Computed values

(0 1 0) ordered K0.5Na0.5BiTi2O6 surface (Amm2) by r2SCAN -> surface formation energy 1.06 J/m^2
Mn2Al (I4/mmm) by r2SCAN, from the Fermi surface -> average plasma frequency 4.08 eV
norsethite barium magnesium carbonate (R-3c) by HSE06 -> calculated band gap 6.28 eV
delafossite copper aluminum dioxide (R-3m) by B3LYP -> mean atomic volume 10.2 Å³/atom [experiment: volume = 10.04 Å³/atom (diffraction)]
(1 0 0) half-Heusler CaAuBi surface by r2SCAN+rVV10 -> electron work function 3.65 eV
(1 0 0) MnSnI4 surface (C2/m) by r2SCAN+rVV10 -> E_vac − E_VBM 5.63 eV
vacancy-ordered double perovskite Cs2SnBr6 (Fm-3m) by r2SCAN -> bulk modulus B 11 GPa [experiment: bulk modulus = 11 GPa (powder, synchrotron X-ray diffraction to 20 GPa)]
HgCd3Te4 (P-4m2) by r2SCAN+rVV10 -> magnetic moment per atom 0.00 μ_B/atom
RuIn7Ga8Sb16 (I-42m) by r2SCAN+rVV10 -> G 23 GPa, Young modulus 60 GPa
Y4HfN4 (R-3m) by r2SCAN -> mean atomic volume 15.8 Å³/atom
Ac7Pt5Tl (Cmcm) by r2SCAN -> magnetic moment per atom 0.00 μ_B/atom
(1 0 1) CuMg2InS4 surface (I-42m) by r2SCAN -> surface formation energy 0.67 J/m^2